According to r²SCAN shifted to the HSE06 gap, Li2WO4 (space group R-3) has a long-wavelength limit of the optical refractive index n∞ of 1.76, an electronic contribution to the dielectric constant of 3.08, an optical constant n at 589 nm of 1.78, an optical birefringence (λ → ∞) of 0.004, a Δn at 589 nm of 0.004 and an Abbe number Vd of 41. When it is measured, the refractive index is 1.658 (powder, at 589 nm, in the basal plane, grain immersion). According to r²SCAN+rVV10 shifted to the HSE06 gap, monoclinic PtSeS (space group P21/m, monoclinic) has a long-wavelength limit of the optical refractive index n∞ of 4.08, an electronic contribution to the dielectric constant of 16.6, an optical constant n at 589 nm of 5.14, an optical birefringence (λ → ∞) of 0.533, a Δn at 589 nm of 2.221 and a direct absorption onset at α = 1 μm⁻¹ of 1.21 eV. According to r²SCAN+rVV10 shifted to the HSE06 gap, orthorhombic GaGeBr (space group Cmcm, orthorhombic) has a long-wavelength limit of the optical refractive index n∞ of 2.91, an electronic contribution to the dielectric constant of 8.47, an optical constant n at 589 nm of 3.23, an optical birefringence (λ → ∞) of 0.786, a Δn at 589 nm of 1.083 and a direct absorption onset at α = 1 μm⁻¹ of 0.96 eV. According to r²SCAN shifted to the HSE06 gap, orthorhombic Pb2In2Si2O9 (space group Pna21, orthorhombic) has a long-wavelength limit of the optical refractive index n∞ of 1.92, an electronic contribution to the dielectric constant of 3.69, an optical constant n at 589 nm of 1.96, an optical birefringence (λ → ∞) of 0.027, a Δn at 589 nm of 0.028 and an Abbe number Vd of 31. At the r²SCAN shifted to the HSE06 gap + spin-orbit coupling level, orthorhombic barium strontium gold nitride BaSrAuN (space group Cmcm, orthorhombic) shows a long-wavelength limit of the optical refractive index n∞ of 4.47, an electronic contribution to the dielectric constant of 20.0, an optical constant n at 589 nm of 2.72, an optical birefringence (λ → ∞) of 1.218, a Δn at 589 nm of 1.242 and a direct absorption onset at α = 1 μm⁻¹ of 0.22 eV. According to r²SCAN+U shifted to the HSE06 gap, monoclinic Na2MnP5O15 (space group P21/m, monoclinic) has a long-wavelength limit of the optical refractive index n∞ of 1.58, an electronic contribution to the dielectric constant of 2.51, an optical constant n at 589 nm of 1.60, an optical birefringence (λ → ∞) of 0.064, a Δn at 589 nm of 0.076 and an Abbe number Vd of 41. According to r²SCAN shifted to the HSE06 gap, cubic barium plutonium oxide Ba3Pu4O12 (space group Im-3, cubic) has a long-wavelength limit of the optical refractive index n∞ of 2.19, an electronic contribution to the dielectric constant of 4.78, an optical constant n at 589 nm of 2.35, a direct absorption onset at α = 1 μm⁻¹ of 2.52 eV, a theoretical absorption onset energy minus bandgap of 0.11 eV and a direct absorption onset at α = 10 μm⁻¹ of 2.83 eV. According to r²SCAN shifted to the HSE06 gap, NaNdCu2F8 (space group I422) has a long-wavelength limit of the optical refractive index n∞ of 1.49, an electronic contribution to the dielectric constant of 2.21, an optical constant n at 589 nm of 1.50, an optical birefringence (λ → ∞) of 0.024, a Δn at 589 nm of 0.026 and an Abbe number Vd of 82. At the r²SCAN+rVV10 shifted to the HSE06 gap level, tetragonal K2TcBrCl5 (space group I4mm, tetragonal) shows a long-wavelength limit of the optical refractive index n∞ of 1.93, an electronic contribution to the dielectric constant of 3.72, an optical constant n at 589 nm of 2.02, an optical birefringence (λ → ∞) of 0.048, a Δn at 589 nm of 0.067 and an Abbe number Vd of 13. At the r²SCAN+rVV10 shifted to the HSE06 gap level, trigonal sodium barium lanthanum chloride NaBaLaCl6 (space group P-31c, trigonal) shows a long-wavelength limit of the optical refractive index n∞ of 1.64, an electronic contribution to the dielectric constant of 2.68, an optical constant n at 589 nm of 1.66, an optical birefringence (λ → ∞) of 0.013, a Δn at 589 nm of 0.014 and an Abbe number Vd of 46. According to r²SCAN+U shifted to the HSE06 gap, CoTcO5 (space group C2/c) has a long-wavelength limit of the optical refractive index n∞ of 2.26, an electronic contribution to the dielectric constant of 5.12, an optical constant n at 589 nm of 2.47, an optical birefringence (λ → ∞) of 0.465, a Δn at 589 nm of 0.680 and a direct absorption onset at α = 1 μm⁻¹ of 2.62 eV. According to r²SCAN+rVV10 shifted to the HSE06 gap, PuSeBr (space group Pmmn) has a long-wavelength limit of the optical refractive index n∞ of 2.21, an electronic contribution to the dielectric constant of 4.87, an optical constant n at 589 nm of 2.33, an optical birefringence (λ → ∞) of 0.180, a Δn at 589 nm of 0.253 and a direct absorption onset at α = 1 μm⁻¹ of 2.61 eV. At the r²SCAN+rVV10 shifted to the HSE06 gap level, hexagonal indium monosulfide (space group P63/mmc, hexagonal) shows a long-wavelength limit of the optical refractive index n∞ of 2.55, an electronic contribution to the dielectric constant of 6.52, an optical constant n at 589 nm of 2.77, an optical birefringence (λ → ∞) of 0.128, a Δn at 589 nm of 0.238 and a direct absorption onset at α = 1 μm⁻¹ of 1.77 eV. According to r²SCAN+U shifted to the HSE06 gap, monoclinic MnSe2O5 (space group C2/c, monoclinic) has a long-wavelength limit of the optical refractive index n∞ of 1.94, an electronic contribution to the dielectric constant of 3.76, an optical constant n at 589 nm of 1.99, an optical birefringence (λ → ∞) of 0.233, a Δn at 589 nm of 0.266 and an Abbe number Vd of 25. According to r²SCAN shifted to the HSE06 gap, CaBePH (space group P3m1) has a long-wavelength limit of the optical refractive index n∞ of 2.72, an electronic contribution to the dielectric constant of 7.40, an optical constant n at 589 nm of 2.94, an optical birefringence (λ → ∞) of 0.077, a Δn at 589 nm of 0.073 and a direct absorption onset at α = 1 μm⁻¹ of 3.12 eV. According to r²SCAN+U+rVV10 shifted to the HSE06 gap, monoclinic Mn(N2H5)Cl3·2H2O (space group P21/c, monoclinic) has a long-wavelength limit of the optical refractive index n∞ of 1.66, an electronic contribution to the dielectric constant of 2.75, an optical constant n at 589 nm of 1.68, an optical birefringence (λ → ∞) of 0.015, a Δn at 589 nm of 0.016 and an Abbe number Vd of 51.